First-principles data

crystal	symmetry	system	functional	valence band maximum below the vacuum level [eV]	measured
rutile-type SiO2	-	(110)-oriented surface, 9.0 Å film	hybrid DFT (HSE06)	9.04	SiO2 (amorphous): ionisation energy = 9.4 eV
zinc-blende ZnSe	F-43m	(110) surface, 11.9 Å film	PBE+D3	5.85	ionisation energy = 6.82 eV ((110) face)
Zn2Cd2SeTe3	R3m	(11-20)-oriented surface, 11.1 Å film	DFT (PBE)	5.31	-
ordered ZnS0.5Te0.5	P3m1	(11-20)-oriented surface, 8.1 Å film	DFT (LDA)	5.57	-